| Compound | Space group | Case | experiment | Theory | Remark | Result |
|---|---|---|---|---|---|---|
| (0001) β-silicon nitride surface | P63/m, hexagonal | film 4.4 angstroms in thickness | Si3N4 (phase not stated): mean surface energy 1.8 J/m² (clean powder) | GGA-PBE | - | surface energy 2.81 J/m² |
| B2 ruthenium aluminide | Pm-3m, cubic | neutral Al_{Ru}, 32-atom host supercell, Al-rich regime | - | GGA-PBE | - | formation energy -1.12 eV |
| Li3PSe3S | Cm | - | - | PBE+D3(BJ) | - | volume 21.0 Å³ per atom |
| MoAlB MAB phase | Cmcm | Cl substituting for B, 1 in 10 | - | r2SCAN+D3(BJ) | - | substitution energy 6.63 eV |
| R8 silicon | - | - | Si (Fd-3m): volume 20.02 Å³/atom (diffraction) | r²SCAN | - | volume 18.1 Å³ per atom |
| selenium (Se) | P3121, trigonal | neutral Se_{i}, referenced to the elemental phases, 27 atoms per supercell, biaxial ε∥ = -0.8% in (0001) | - | GGA-PBE | doubtful | formation energy 1.99 eV |
| NbSSe | R3m | sheet, 4 layers | - | PBE+D3(BJ) | doubtful | work function 5.87 eV |
| WMoN2 | P3m1 | (11-20) surface, 4.4 Å film | - | LDA | - | density of states within about 0.2 eV of the Fermi level 0.478 states/eV per atom |
| InGaSb2 | P3m1 | (11-20) surface, 4.4 Å film | - | GGA-PBEsol | - | ionization potential 5.09 eV |
| (100) CoNiSi2 surface | Pmn21, orthorhombic | film 4.7 angstroms in thickness | - | GGA-PBE | - | density of states within about 0.2 eV of the Fermi level 0.598 states/eV per atom |
| (110) B2 cesium bromide surface | - | film 9.0 angstroms in thickness | - | HSE06@PBE | - | electron affinity 1.07 eV |
| (010) Mg2STe surface | Cm, monoclinic | film 8.7 angstroms in thickness | - | GGA-PBE | - | ionization potential 5.67 eV |
| Pt2AgCu4Al3 | Cm, monoclinic | - | - | GGA-PBE | - | lattice constant a 12.17 Å; lattice constant b 4.202 Å; lattice constant c 7.034 Å; density 9.187 g/cm³; mean distance to the nearest neighbour 2.506 Å; β of the conventional cell 123.1 ° |
| Sc2F3Br3 | R3, rhombohedral | two-dimensional structure, 1-layer-thick film | - | PBE0+D3(BJ) | - | computed band gap 5.21 eV |
| HfSSe | C2/m | sheet, 1 layer | - | HSE06@PBE | - | computed smallest direct gap 1.761 eV |
| molybdenum monocarbide (MoC) | P63/mmc, hexagonal | (10-10) face, film 7.6 angstroms in thickness | - | GGA-PBE | - | mean distance to the nearest neighbour 2.134 Å; distance between the film's outermost nuclei 6.178 Å; shortest distance between two atoms 2.086 Å |
| MnCo2 | P-3m1, trigonal | - | - | GGA-PBEsol | - | volume 10.0 Å³ per atom |
| In3PAsSb | P3m1, trigonal | - | - | GGA-PBEsol | without LO-TO splitting | highest zone-center phonon frequency 288 cm⁻¹ |
| BAs | P3m1 | sheet, 3 layers | - | PW91 | - | ionization potential 5.00 eV |
| Sn3SSe5 | Cm, monoclinic | two-dimensional structure, 1-layer-thick film | - | PBE+D3(BJ) | - | hole mass (harmonic mean over directions) 0.408 m_e |
| (001) marcasite iron ditelluride surface | Pnnm, orthorhombic | film 7.7 angstroms in thickness | - | GGA-PBEsol | - | density of states within about 0.2 eV of the Fermi level 0.457 states/eV per atom; spin polarisation near the Fermi level -79.76 %; largest spin moment on one atom 1.914 μB |
| Sc5InN6 | P2/m, monoclinic | neutral V_{N} (site 3 of 4), 24-atom cell, μi = μi(pure element) | - | GGA-PBE | - | formation energy 3.65 eV |
| W4As4IBr3 | Pm, monoclinic | - | - | r2SCAN+D3(BJ) | - | computed band gap 0.00 eV |
| Co2NiSi6 | I4/mmm, tetragonal | - | - | LDA | - | density of states within about 0.2 eV of the Fermi level 0.249 states/eV per atom |